Computed values

BaAu₂P₄ in Fddd
functional: DFT (PBEsol)
volume: 22.1 Å³ per atom
lab value: volume = 22.54 Å³/atom (293 K, diffraction)

Sr₂LuFeO₆ in Fm3̄m, (001) in-plane biaxial strain of +1%
functional: MACE-MPA-0 (machine-learned potential)
remark: not the ground state
elastic strain energy: 1.928 meV/atom
average in-plane normal stress (+ tensile, − compressive): 2.296 GPa

Ca₂AlBiO₆ in I4/m
functional: r2SCAN meta-GGA
formation energy per atom: -2.50 eV atom⁻¹

Ca2CdPSb in Cmc21
functional: DFT (PBEsol)
remark: doubtful
average electron effective mass: 0.28 m₀

IrCu in I41/amd
functional: HISS
remark: without LO-TO splitting
ω_max(Γ): 238 cm⁻¹

Zr₂V₂C₃ in R3m
functional: PET-OMAD-S (machine-learned potential)
Voigt–Reuss–Hill shear modulus: 57.26 GPa
modulus of elasticity (Hill average): 155.6 GPa
elastic modulus C11: 358.1 GPa
elastic modulus C12: 99.88 GPa
elastic modulus C13: 105.0 GPa
elastic modulus C33: 316.2 GPa

Mg₂RhAl₃ in R3̄m, at a pressure of 10 GPa
functional: HSE03
average DOS within approximately ±0.2 eV of the Fermi level: 0.269 states/eV per atom

zirconium trisulphide in Cmcm, at a pressure of 3 GPa
functional: r²SCAN+D3(BJ)
volume: 19.9 Å³ per atom